First-principles data

Calculations on hexagonal CaSi2 in No. 194 with DFT-r2SCAN yield an E_form of -0.35 eV atom⁻¹. Experimentally, CaSi2 (R-3m) has a formation enthalpy of -113 kJ/mol, or -0.392 eV per atom (give or take 0.017, at 298 K, from vapour pressures by Knudsen effusion).

Calculations on rhombohedral LaAcCoAlO6 in No. 146 (treated as non-magnetic) with DFT-r2SCAN yield an E_form of -3.07 eV atom⁻¹.